Simulation summary

rVV10 gives C5H4N2O3Te2 (P-1, no. 2) (remark: doubtful: the cell isn't fully relaxed) a calculated energy band gap of 1.57 eV.
PBEsol predicts that CsFeO6I (P312, no. 149) (P = 5 GPa) has a calculated energy band gap of 0.17 eV.
r2SCAN+SOC gives Ti3Sn (Pm-3m) (+1.6% biaxial strain in the (001) plane) a calculated energy band gap of 0.00 eV.
PBEsol gives Cr2Ir (C2/m, no. 12) a calculated energy band gap of 0.00 eV.
DD-r2SCANH predicts that Mg2YAsO6 (R3, no. 146) has a calculated energy band gap of 7.04 eV.
MVS predicts that MgZn5Te6 (P3m1, no. 156) has a calculated energy band gap of 2.80 eV.
GW (G₀W₀@HSE06) predicts that CdIn2GeP4 (I-42m, no. 121) (constrained to the CdIn2GeAs4 lattice) has a calculated energy band gap of 0.92 eV.
HSEsol gives CdPb2ZnO4 (Imm2, no. 44) a calculated energy band gap of 2.46 eV.
Experimentally, LuPO4 (I41/amd) has a band gap of 8.27 eV (approximate). PBEsol+D3 predicts that lutetium(III) phosphate (P4/nbm, no. 125) has a calculated energy band gap of 4.37 eV.
HSE06 gives Al2Sn2O7 (C2/c, no. 15) a calculated energy band gap of 3.94 eV.
HSE06 predicts that Cu2RhAl3 (P4/mmm, no. 123) has a calculated energy band gap of 0.00 eV.
In the lab, unstrained SrSnO3 (Pnma) shows an optical gap of 4.1 eV (roughly, an indirect gap, at an unstated temperature). HSE06 predicts that orthorhombic SrSnO3 (Pnma) (+1.8% shear strain between [001] and [010]) has a calculated energy band gap of 3.59 eV.
vdW-DF2 predicts that NaAgCdSeS (P3m1) (-1.5% uniaxial strain along [1-100]) (remark: doubtful: the gap is so narrow that the bands may be crossed or inverted) has a calculated energy band gap of 0.03 eV.
r2SCAN gives BaAl2ZrO6 (P21/c, no. 14) (biaxial ε∥ = -1.2%, (001) plane) a calculated energy band gap of 4.50 eV.
HSE06 gives Ba2Cu2Cd2Te5 (P1, no. 1) a calculated energy band gap of 1.71 eV.
Measurements on SrHfO3 (cubic perovskite, Pm-3m) at ambient pressure find a band gap of 6.1 eV. r2SCAN+rVV10+SOC predicts that SrHfO3 (P63mc) (at 15 GPa) has a calculated energy band gap of 2.80 eV.